Simulation summary

[DFT-PBEsol] RuCu₉Al₂ in #164, under 2.5 GPa pressure: electronic density of states near the Fermi level (within about 0.4 eV) = 0.468 states/eV per atom
[LAK] MgAuN in #216: electronic density of states near the Fermi level (within about 0.2 eV) = 0.227 states/eV per atom, average Fermi velocity = 2.908 10⁵ m/s
[PET-OMat-S (machine-learned potential)] CdZn₂O₃ in #8, +2% strain along [010], no Poisson relaxation: strain energy per atom = 2.579 meV/atom, stress along the uniaxial loading direction (positive for tension) = 2.931 GPa
[optB88-vdW] TaVO5 in P21/m, +2.4% shear strain between [100] and [010] (remark: doubtful: the cell may not be fully relaxed): hole conductivity effective mass (directional harmonic mean) = 2.648 m_0
[DFT-PBEsol] Pb2HfTiO6 in Fm-3m, +1.2% uniaxial strain along [110]: average volume per atom = 13 Å³ per atom
[LDA (VWN)] TaVCSi in #160: electronic density of states near the Fermi level (within about 0.2 eV) = 0.898 states/eV per atom, average Fermi velocity = 3.492 10⁵ m/s
[DFT (LDA)] Ti₂TaCo₆Pt₃ in #25: a = 3.638 Å, b = 3.686 Å, c lattice constant = 10.90 Å, calculated density = 13.81 g/cc, ⟨dNN⟩ = 2.517 Å
[DFT (LDA)] InGa₅P₃As₃ in #156: calculated VBM–CBM gap = 0.2 eV
[PET-OMat-S+D3(BJ) (machine-learned potential)] Cs₂Li₂SiO₄ in #2: average volume per atom = 16 Å³ per atom
[PBE+D3(BJ)] TaMoSe₄ in #187: elastic stiffness c33 = 48.55 GPa, elastic stiffness c44 = 19.48 GPa
[PET-OMat-S (machine-learned potential)] NbWCo₆ in #187: formation enthalpy = -0.1 eV/atom
[PW91] TiFe in #221, under 4 GPa pressure: average volume per atom = 13 Å³ per atom [measured: TiFe (Pm-3m) at ambient pressure: volume 13.18 Å³/atom (diffraction)]
[DFT-PBEsol] MnZn in #221: a = 2.941 Å, calculated density = 7.852 g/cc, ⟨dNN⟩ = 2.547 Å [measured: a = 3.07 Å (diffraction)]
[DFT-PBEsol] Li₂CrF₆ in #136, uniaxial [001] strain of -0.5%: average lateral strain = 0.113 %
[DFT (LDA)] InGaSe2 in R3m, +4.5% uniaxial strain along [1-100], other dimensions held (remark: doubtful: the gap is so narrow that the bands may be crossed or inverted): calculated VBM–CBM gap = 0.1 eV
[DFT-PBE] HfZr₂O₆ in #164: a = 3.612 Å, c lattice constant = 8.850 Å, calculated density = 7.589 g/cc, ⟨dNN⟩ = 2.207 Å, shortest center-to-vertex distance in the Zr coordination polyhedron = 2.213 Å, largest Zr–ligand distance in the first coordination shell = 2.222 Å
[DFT-PBEsol] ordered Ba₀.₅Sr₀.₅TiO₃ in #225: average volume per atom = 12 Å³ per atom
[SevenNet-0 (machine-learned potential)] ordered In₀.₅Ga₀.₅Sb in #156, under biaxial strain of -1% in the (0001) plane: average volume per atom = 33 Å³ per atom
[PBE0] tetragonal PbTiO3 in P4mm, at 2.5 GPa: calculated Eg^dir = 3.861 eV
[optB88-vdW] Zr₂NiZnAl₂ in #12: calculated VBM–CBM gap = 0.0 eV
[DFT (r2SCAN)] HfVO₄ in #65, under biaxial strain of +3% in the (001) plane: maximum spin magnetic moment on a single atom = 1.034 μ_B
[DFT-PBEsol] CuAsTe₂ in #166 (remark: without LO-TO splitting): highest-frequency Γ mode without LO–TO splitting = 172 cm⁻¹
[r2SCAN+rVV10] ordered In₀.₇₅Ga₀.₂₅Te₀.₅Se₀.₅ in #8, uniaxial [100] strain of -1.5%: calculated Eg^dir = 0.395 eV
[SevenNet-l3i5 (machine-learned potential)] ordered Hf₀.₅Zr₀.₂₅Ti₀.₂₅O₂ in #111, under biaxial strain of -3% in the (001) plane: strain energy per atom = 25.07 meV/atom, average of the two in-plane principal stresses (tension taken as positive) = -12.53 GPa
[HSE03] CrRbO₂ in #166, under 10 GPa pressure: maximum spin magnetic moment on a single atom = 2.453 μ_B
[DFT (LDA)] TiO₂ in #136, fixed HfO₂ cell: calculated Eg^dir = 1.566 eV [measured: unstrained TiO2 (rutile, P42/mnm): smallest direct gap 3.2 eV]
[DFT-PBEsol] Li₃PS₂Se₂ in #42, uniaxial [001] strain of -4.5%: hole conductivity effective mass (directional harmonic mean) = 1.125 m_0
[rVV10] WCr₃O₁₂ in #6: calculated VBM–CBM gap = 1.1 eV
[DFT (r2SCAN)] ordered Zr₀.₂₅Ti₀.₇₅GeSi in #5, uniaxial [001] strain of +0.5%: average volume per atom = 16 Å³ per atom
[DFT-PBE] MgZn3Se4 in P3m1, +1.5% biaxial strain in the (0001) plane: strain energy per atom = 2.920 meV/atom, average of the two in-plane principal stresses (tension taken as positive) = 1.536 GPa
[rev-vdW-DF2] BeMnPCl in #8: average volume per atom = 19 Å³ per atom
[PET-OMat-S (machine-learned potential)] Rb₅Ag₃ in #156 (remark: without LO-TO splitting): highest-frequency Γ mode without LO–TO splitting = 108 cm⁻¹